DFT results

| Compound | Space group | System | Theory | Remark | Result | experiment |
|---|---|---|---|---|---|---|
| Sc2Cu2GeSiSb2 | P-4m2 | - | HSE06 | - | volume 18.4 Å³/atom | - |
| SrCuF4 | I4/mcm | - | LDA | - | largest spin moment on one atom 0.655 μB | - |
| FePd6Cu | P4/mmm | - | HSE06 | doubtful | volume 14.4 Å³/atom | - |
| Fe5CoNi4 | Cmmm | - | PBEsol | - | lattice constant a 3.521 Å; lattice constant b 17.58 Å; lattice constant c 3.486 Å; density 8.818 g/cm³; mean distance to the nearest neighbour 2.468 Å | - |
| Cd5ZnS4TeSe | Pm | - | HSE06 | - | calculated smallest direct gap 1.266 eV | - |
| BaZnS2O8 | P-3 | - | MACE-MPA-0 (machine-learned potential) | - | elastic constant C44 21.42 GPa; Poisson's ratio (Hill average) 0.227; longitudinal speed of sound in a polycrystal 4.344 km/s; transverse speed of sound in a polycrystal 2.581 km/s; elastic Debye temperature 351.6 K | - |
| La4RhLi3 | Pmm2 | - | PBEsol | - | energy of formation -0.05 eV/atom | - |
| C13H6F3I2N | P212121 | at 4 gigapascals | HSE06+D3 | - | volume 11.4 Å³/atom | C13H6F3I2N (P212121) at ambient pressure: volume = 13.91 Å³/atom (120 K, diffraction) |
| CAl4Cl6O | R3m | - | r²SCAN+rVV10 | - | mean electron mass 1.52 m_e | - |
| PdNi3Ge2 | P4mm | - | PET-OMat-S (machine-learned potential) | without LO-TO splitting | top optical phonon 296 cm-1 | - |
| CoPtPdCu | F-43m | - | TASK | - | density of states within about 0.2 eV of the Fermi level 1.232 states/eV per atom; mean Fermi velocity 1.982 10⁵ m/s; spin polarisation near the Fermi level -87.19 %; largest spin moment on one atom 2.307 μB | - |
| TiNbRh6Tl4 | Cmmm | - | PET-MAD-S 1.6 (machine-learned potential) | - | volume 17.3 Å³/atom | - |
| TiRu4Ge3 | I4/mmm | - | BEEF-vdW | - | energy of formation -0.43 eV/atom | - |
| RuSbP | Pmn21 | - | r2SCAN | - | bulk modulus 155 GPa | - |
| Mn2CrGeS6 | R3 | +4.5% strain along [0001], no Poisson relaxation | SOGGA11 | - | net moment 0.60 μB/atom | - |
| SnGeSc4Se8 | R3m | - | LDA | - | hole mass (harmonic mean over directions) 0.788 m_e | - |